Computed values

With SCAN, we obtain for γ-Si3N4 [Fd-3m] a calculated lowest direct bandgap of 3.941 eV. In experiments on it, the band gap is 5.05 eV (γ, spinel, direct). With GGA-PBEsol, we obtain for rhombohedral Li6WO6 [R-3] a calculated energy gap of 3.32 eV. Calculations on tetragonal RbInS2 [I-42d] with PET-OMAD-S (machine-learned potential) yield an elastic constant C11 of 61.84 GPa, an elastic constant C12 of 25.19 GPa, an elastic constant C13 of 17.63 GPa, an elastic constant C33 of 19.93 GPa and an elastic constant C44 of 9.39 GPa. With r²SCAN, we obtain for RbO3Cl [R3m] a bulk elastic modulus of 20 GPa. Calculations on tetragonal ZrNi [P4/nmm] (external pressure of 7.5 GPa) with PET-OMAD-S (machine-learned potential) yield a volume per atom of 15.1 Å^3/atom. Measurements on ZrNi (Cmcm) at ambient pressure find a volume of 16.65 Å³/atom (diffraction). Calculations on trigonal ordered Si0.5Sn0.5 [P-3m1] with GGA-PBEsol yield an elastic constant C33 of 118.0 GPa and an elastic constant C44 of 22.22 GPa. Calculations on rock-salt GaN [Fm-3m] with revTPSS yield a calculated energy gap of 0.68 eV. Measurements on GaN (wurtzite, P63mc) find a band gap of 3.39 eV (298 K). With GGA-PBE, we obtain for tetragonal La2CrO6 [I-42m] (remark: doubtful) an effective mass of electrons of 1.56 m₀. Calculations on monoclinic CdGeSi2O7 [C2] with revPBE yield a calculated energy gap of 2.54 eV. With MACE-MPA-0 (machine-learned potential), we obtain for triclinic ScInTiSiO7 [P1] a bulk elastic modulus of 131 GPa. With r²SCAN, we obtain for tetragonal CdCuO2 [P4/mmm] an average DOS within approximately ±0.2 eV of the Fermi level of 0.185 states/eV per atom and a mean magnitude of the group velocity on the Fermi surface of 6.401 10⁵ m/s. Calculations on trigonal SnZrS4 [P-3m1] with PBE+D3(BJ) yield a volume per atom of 22.1 Å^3/atom.